First-principles data

Task: estimate the DFT (PBEsol) result for tetragonal Cs<sub>2</sub>GeCl<sub>2</sub>At<sub>2</sub> [I4/mmm].
Answer: directional harmonic mean hole mass ⟨1/m<sub>h</sub>*⟩⁻¹ 0.408 m_0, G<sub>VRH</sub> 6.41 GPa, E<sub>VRH</sub> 16.99 GPa, C11 37.01 GPa and C12 14.81 GPa

Task: estimate the rSCAN result for TiNbMo3Al3 [Pmm2] (+3% shear strain between [100] and [001]).
Answer: mean density of states in a window of roughly ±0.2 eV centred on E<sub>F</sub> 0.629 states/eV per atom

Task: estimate the DFT (r2SCAN) result for Ba2LaTaO6 [P21/c] (+2.25% shear strain between [001] and [010]) (remark: doubtful).
Answer: electron effective mass 0.80 m_0

Task: estimate the PET-OMAD-S+D3(BJ) (machine-learned potential) result for Ag2TeCl6 [R-3] (-1% biaxial strain in the (11-20) plane).
Answer: cell volume per atom 23.1 Å^3/atom

Task: estimate the TM result for orthorhombic Al<sub>4</sub>N<sub>2</sub>PSb [Amm2] (remark: doubtful: it includes the strain energy of another functional's geometry).
Answer: formation energy from the elements -0.45 eV per atom

Task: estimate the WC result for tetragonal Zr<sub>5</sub>Zn [P4/mmm].
Answer: formation energy from the elements -0.08 eV per atom

Task: estimate the r2SCAN+D4 result for SiBr4 [I-43m].
Answer: calculated lowest direct bandgap 4.587 eV

Task: estimate the SCAN result for rhombohedral BiNiO<sub>3</sub> [R-3c].
Answer: mean density of states in a window of roughly ±0.2 eV centred on E<sub>F</sub> 0.364 states/eV per atom

Q: What does hybrid DFT (HSE06) give for orthorhombic Ba<sub>3</sub>Ga<sub>2</sub>Ge<sub>2</sub> [Immm] (at the lattice parameters of Ba<sub>3</sub>Al<sub>2</sub>Ge<sub>2</sub>)?
A: The bulk modulus K is 32 GPa.

Task: estimate the HISS result for YSn3 [I4/mmm].
Answer: calculated bandgap 0.00 eV

Q: What does DFT (r2SCAN) give for trigonal K<sub>2</sub>TcF<sub>6</sub> [P-3m1]?
A: The formation energy from the elements is -2.65 eV per atom.

Q: What does DFT (PBEsol) give for monoclinic ordered Ti<sub>2</sub>Te<sub>2.5</sub>S<sub>0.5</sub> [C2/m]?
A: The cell volume per atom is 22.1 Å^3/atom.

Task: estimate the BEEF-vdW result for tetragonal Sc<sub>12</sub>AlSn<sub>3</sub> [P4/mmm].
Answer: mean density of states in a window of roughly ±0.4 eV centred on E<sub>F</sub> 1.540 states/eV per atom

Q: What does SevenNet-l3i5 (machine-learned potential) give for ZnSiO3 [R32]?
A: The C44 is 75.36 GPa, the Poisson's ratio (Voigt–Reuss–Hill average) is 0.343, the longitudinal wave speed c<sub>L</sub> in a polycrystal is 7.627 km s⁻¹, the speed of sound (shear waves, polycrystal) is 3.727 km s⁻¹ and the Debye temperature (elastic) is 594.4 K.

Q: What does DFT (r2SCAN) give for Nb6AgPd3 [Amm2]?
A: The bulk modulus K is 179 GPa.

Q: What does DFT (r2SCAN) give for tetragonal MgZn<sub>2</sub>O<sub>3</sub> [I-4m2] (-1% isotropic strain within the (110) plane)?
A: The cell volume per atom is 11.8 Å^3/atom.

Task: estimate the BEEF-vdW result for cubic Kr [Fm-3m].
Answer: optical transition energy (median) 12.54 eV

Q: What does DFT (r2SCAN) give for hexagonal Ba<sub>2</sub>PbBr<sub>3</sub>I<sub>3</sub> [P-6]?
A: The cell volume per atom is 36.0 Å^3/atom.

In experiments on Ag3In (Pm-3m), the volume is 17.79 Å³/atom (diffraction).
Q: What does DFT (LDA) give for L12 Ag<sub>3</sub>In?
A: The cell volume per atom is 17.0 Å^3/atom.

In experiments on ZnS (P63mc), the volume is 19.78 Å³/atom (16-layer polytype, diffraction).
Task: estimate the DFT (r2SCAN) result for hexagonal ZnS [P6<sub>3</sub>mc].
Answer: cell volume per atom 19.6 Å^3/atom

Task: estimate the DFT (r2SCAN) result for tetragonal TiPt<sub>2</sub>Al [P4/mmm] ((001) biaxial strain, ε<sub>∥</sub> = -3%, ε<sub>⊥</sub> = 0).
Answer: average distance from each atom to its closest neighbor 2.626 angstrom, shortest center-to-vertex distance in the Al coordination polyhedron 2.582 angstrom and d<sub>max</sub> from Al to its first coordination shell 2.766 angstrom

Q: What does hybrid DFT (HSE06) give for Na2TaNbO6 [R3]?
A: The cell volume per atom is 11.9 Å^3/atom.

Task: estimate the MVS result for NbMn2Ga [Fm-3m] (spins alternating (111) planes).
Answer: mean density of states in a window of roughly ±0.4 eV centred on E<sub>F</sub> 1.487 states/eV per atom and maximum local spin moment 1.006 Bohr magnetons

Q: What does PBEsol+DMFT give for tetragonal Sc<sub>2</sub>Ti<sub>2</sub>BiSb [I4mm]?
A: The max. long-lived d moment (PM state) is 0.491 Bohr magnetons, the maximum instantaneous local moment of a d shell is 1.730 Bohr magnetons and the m*/m<sub>band</sub> is 1.336.

Q: What does B3LYP give for trigonal ordered Si<sub>0.5</sub>Sn<sub>0.5</sub> [P3m1]?
A: The calculated bandgap is 1.33 eV.

Task: estimate the DFT (LDA) result for trigonal TiPbC<sub>2</sub> [P3m1].
Answer: mean density of states in a window of roughly ±0.4 eV centred on E<sub>F</sub> 0.276 states/eV per atom

Task: estimate the hybrid DFT (HSE06) result for rhombohedral La<sub>3</sub>SO<sub>3</sub> [R-3].
Answer: calculated lowest direct bandgap 1.079 eV

Q: What does DFT (LDA) give for orthorhombic BaSr<sub>2</sub>RhO<sub>5</sub> [Immm]?
A: The cell volume per atom is 14.4 Å^3/atom.

Q: What does DFT (PBEsol) give for rhombohedral La<sub>2</sub>Rh<sub>3</sub>Cd [R-3m] (remark: without LO-TO splitting)?
A: The highest optical phonon frequency at Γ is 268 cm^-1.

Task: estimate the hybrid DFT (HSE06) result for monoclinic TlRbLi<sub>2</sub>TeSe [Pm].
Answer: calculated bandgap 2.02 eV

Q: What does HISS give for orthorhombic Sc<sub>4</sub>P<sub>3</sub>S [Cmmm]?
A: The calculated bandgap is 0.00 eV.

Task: estimate the DFT (r2SCAN) result for SnCd3Se4 [P2/c].
Answer: formation energy from the elements -0.60 eV per atom